GeSi3 [P-4m2], biaxially strained by +1.5% in the (100) plane by GGA-PBE (remark: without LO-TO splitting) -> highest phonon wavenumber at q = 0 (without LO–TO splitting) 470 1/cm; vs measured: Si0.75Ge0.25 (diamond-type random alloy, Fd-3m): highest zone-centre phonon 502 cm⁻¹ (film, 300 K, Raman scattering)